| Compound | Space group | Method | Result | lab value |
|---|---|---|---|---|
| NaLaSiSe4 | P212121 | HSE06 | calculated direct band gap 3.18 eV | - |
| β-PbO | Pbcm | HSE06+D3 | calculated direct band gap 3.20 eV; calculated density 10.03 g/cm³; decomposition energy (negative if stable) 10 meV/atom | density = 9.64 g/cm³ (yellow, orthorhombic (massicot), 303 K, X-ray); PbO (P4/nmm): smallest direct gap = 2.84 eV (300 K, optical absorption) |
| KVO2(OH)2 | #43 | HSE06 | calculated direct band gap 5.59 eV; calculated density 2.33 g/cm³ | - |
| La3O4I | #123 | HSE06 | calculated direct band gap 3.97 eV | - |